DFT results

cubic perovskite strontium cobaltate was studied in PBE, where its volume equals 11 Å³/atom. Experimentally, it has a volume of 11.23 Å³/atom (diffraction).
Si2CGe in P3m1 was studied in SevenNet-0 (machine-learned potential) (remark: doubtful: it relaxed to a cell whose proportions differ from the given one's by over 8%), where its volume equals 15 Å³/atom.
Within r²SCAN, Ru3PdGeSi3 in Pm is found to have a volume of 14 Å³/atom.
Within PBEsol, Pd2GeIn in C222 (at 2.5 GPa) is found to have a volume of 17 Å³/atom.
ordered TlCl0.5Br0.5 in Amm2 was studied in PBEsol, where its volume equals 31 Å³/atom.
strontium dicarbide-I was studied in PBEsol, where its volume equals 18 Å³/atom. As measured, it has a volume of 19.09 Å³/atom (diffraction).
Hf3Nb2Se10 (hafnium niobium selenide) in I4/mmm was studied in SCAN, where its volume equals 22 Å³/atom.
SnSi3O8 in C2 was studied in PBE, where its volume equals 16 Å³/atom.
intermetallic Ag5InSn2 in Pmm2 (at 1 GPa) was studied in SCAN, where its volume equals 19 Å³/atom.
Heusler TiFe2Sn in Fm-3m was studied in PBEsol, where its volume equals 13 Å³/atom. When TiFe2Sn (Fm-3m) is measured, the volume is 14.01 Å³/atom (diffraction).
SbBP2 in P3m1 was studied in PBEsol, where its volume equals 17 Å³/atom.
Within rev-vdW-DF2, ordered SnS0.75Se0.25 in Imm2 (ε_[100] = -3%, uniaxial) is found to have a volume of 24 Å³/atom.
Within LDA, intermetallic Ni3Ag2CuSn2 in Pmm2 is found to have a volume of 14 Å³/atom.
Within PBE, Co3NiSi8 (cobalt nickel silicide) in I4/mmm ((001)-plane biaxial strain: +1%) is found to have a volume of 13 Å³/atom.
Within PBE, intermetallic MgSnBi2 in R3m is found to have a volume of 38 Å³/atom.
Ti2CdN2 in P4mm (at 10 GPa) was studied in PET-MAD-S 1.6 (machine-learned potential), where its volume equals 15 Å³/atom.
Ba2LiScO4 (barium lithium scandium oxide) in P4/mmm ((001)-plane biaxial strain: -0.5%) was studied in rigid-ion Morse (force field), where its volume equals 18 Å³/atom.
Within r²SCAN, InS in P63mc is found to have a volume of 28 Å³/atom. Measurements on InS (Pnnm) find a volume of 23.29 Å³/atom (diffraction).
Within PBE, BaSrZr2O6 in P4/mmm (at 6 GPa) is found to have a volume of 14 Å³/atom.
Within r²SCAN, AlScGeO in R-3m is found to have a volume of 16 Å³/atom.
Within PET-OMAD-S (machine-learned potential), CaAu2In in Fm-3m is found to have a volume of 20 Å³/atom.
Within PBE+D3(BJ), PtSnS2Se2 in Pm (ε_[010] = +2.4%, uniaxial) is found to have a volume of 21 Å³/atom.
Within PBE+D3(BJ), AlAgCl2Br2 in Cm is found to have a volume of 25 Å³/atom.
Within MACE-MPA-0 (machine-learned potential), antimony arsenide (SbAs) in P21/m (remark: doubtful: it relaxed to a cell whose proportions differ from the given one's by over 8%) is found to have a volume of 28 Å³/atom. Measurements on SbAs (R-3m) find a volume of 25.35 Å³/atom (diffraction).